B3LYP run on NiTa2O6 (space group P42/mnm) finished: formation energy per atom = -2.79 eV/atom
rVV10 run on hexagonal O3Pr2 (remark: 4f levels left out) finished: calculated Eg = 3.65 eV; vs lab value: optical gap = 3.9 eV (at an unstated temperature, on a single crystal)